1. RbCrTe2O8 (P-3): CHGNet 0.3.0 (machine-learned potential) bulk modulus B_0 21 GPa
2. DyNi2Pb (Fm-3m): MACE-MPA-0 (machine-learned potential) G_Hill 20.67 GPa, Young's modulus E in the Hill approximation 57.74 GPa, stiffness matrix element C11 120.9 GPa, stiffness matrix element C12 79.10 GPa, stiffness matrix element C44 20.54 GPa, Poisson's ratio (Voigt–Reuss–Hill average) 0.397
3. SrS4 (strontium tetrasulfide) (C2/c): HSE06 computed E_gap 0.00 eV
4. Co7Au (Fm-3m), on the lattice of Co7Cu: revTPSS computed E_gap 0.00 eV
5. K2LiCrH6 (P-3m1): PBEsol stiffness matrix element C44 3.61 GPa, maximum atom-resolved spin moment 2.844 μ_B, magneto-crystalline anisotropy energy per atom (positive values indicate an easy axis) -0.009 meV atom⁻¹, K_u -0.104 MJ/m³, orbital magnetic moment of the most magnetic element -0.014 μ_B, Poisson's ratio (Voigt–Reuss–Hill average) 0.257
6. PbGe2Cl6 (C2/m): r2SCAN mass density 3.047 g/cm3, average nearest-neighbor distance 2.405 Å, a-axis length 13.05 Å, b lattice parameter 7.629 Å, lattice parameter c 6.502 Å, interaxial angle β in the conventional cell 107.9 °
7. C20H14MnS10 (P-1): r2SCAN (remark: doubtful: it includes the strain energy of another functional's geometry) formation energy per atom 0.00 eV/atom
8. RbEuSe2 (R-3m): SevenNet-0 (machine-learned potential) formation energy per atom -1.49 eV/atom
9. NpCo2 (Fd-3m): PBEsol+SOC N(E) within ~0.2 eV of E_F 2.063 states/eV per atom, maximum atom-resolved spin moment 2.022 μ_B, maximum absolute m_orb over all atomic sites 1.423 μ_B; vs expt.: ordered moment 0.5 μB (powder, for Np, 5 K, polarized neutron diffraction at 60 kOe)
10. NaLiZnS2 (I-4m2): PBEsol formation energy per atom -1.03 eV/atom
11. δ′-niobium nitride (P63/mmc), -1.5% uniaxial strain along [11-20]: HSE06 N(E) within ~0.2 eV of E_F 0.132 states/eV per atom
12. Ga2GeN (P63/mmc), at 3 GPa: PBEsol N(E) within ~0.2 eV of E_F 0.339 states/eV per atom
13. BaSrZrTiO6 (F-43m), +4.5% uniaxial strain along [001], other dimensions held: GLLB-SC CBM effective mass 0.87 m₀
14. PbMn2F6 (P-31m), spins alternating (0001) planes: HSE06 maximum atom-resolved spin moment 4.641 μ_B
15. CdZrSi2O7 (C2), -4.5% uniaxial strain along [100], other dimensions held: r2SCAN CBM effective mass 0.58 m₀
16. C11H17NO3 (P1), -1.5% uniaxial strain along [001]: rVV10 a-axis length 5.752 Å, b lattice parameter 6.431 Å, lattice parameter c 8.210 Å, mass density 1.331 g/cm3, average nearest-neighbor distance 1.164 Å, shortest center-to-vertex distance in the H coordination polyhedron 1.080 Å